Calculated properties

With GW (G0W0@PBE), we obtain for CsAu₃O₂ (P3̄m1) a calculated smallest direct gap of 3.303 eV.

Calculations on AuScO₂ (P6₃/mmc) (using the AuInO₂ cell parameters) with PBEsol yield a calculated smallest direct gap of 2.094 eV.

With PBE, we obtain for In₄AlP₃As₂ (R3m) (under biaxial strain of -0.8% in the (0001) plane) a calculated smallest direct gap of 0.266 eV.

Calculations on SiSn (P63mc) with GW (G0W0@PBE) yield a calculated smallest direct gap of 0.597 eV.

With GW (G0W0@PBE), we obtain for Ga₄TeSe₂S (P3m1) a calculated smallest direct gap of 1.143 eV.

With revTPSS, we obtain for PbGe₂SiO₈ (C2) (ε_[100] = +0.5%, uniaxial) a calculated smallest direct gap of 1.839 eV.

Calculations on a nanosheet of ordered InSe₀.₇₅S₀.₂₅ (in-plane εxx = εyy = +1%) with HSE06@PBE yield a calculated smallest direct gap of 2.008 eV.

In the lab, unstrained Si3N4 (P31c) shows an optical gap of 5.6 eV (powder, diffuse reflectance edge). With HSE06@PBE, we obtain for α-silicon nitride (P31c) (-1.5% (112̄0) biaxial strain, out-of-plane dimension fixed) a calculated smallest direct gap of 6.125 eV.

With vdW-DF2, we obtain for InAl3PSbAs2 (Amm2) (on the lattice of GaAl3PSbAs2) a calculated smallest direct gap of 0.379 eV.

In the lab, Al0.75Ga0.25N (alloy, P63mc) shows a band gap of 5.2 eV (film, doped, 295 K, photoluminescence). Calculations on ordered Al₀.₇₅Ga₀.₂₅N (Pm3̄m) (under biaxial strain of +0.75% in the (001) plane) with PBE yield a calculated smallest direct gap of 1.765 eV.

With HSE06, we obtain for In3GaO6 (R3) a calculated smallest direct gap of 2.766 eV.

With PBEsol, we obtain for BiAlS₃ (R3c) a calculated smallest direct gap of 1.743 eV.

As measured, C (Fd-3m) has a smallest direct gap of 7.3 eV (diamond, 298 K). With GW (G0W0@LDA), we obtain for diamond (carbon) a calculated smallest direct gap of 7.377 eV.

Calculations on ordered MnSe₀.₇₅Te₀.₂₅ (Pmm2) with PBE (remark: doubtful: the gap is so narrow that the bands may be crossed or inverted) yield a calculated smallest direct gap of 0.070 eV.

With r2SCAN, we obtain for BaPbHfZrO₆ (Pmmm) a calculated smallest direct gap of 4.143 eV.

With HSE06@PBE, we obtain for PbZnGeSe₄ (I4̄) (using the PbZnSiSe₄ cell parameters) a calculated smallest direct gap of 1.664 eV.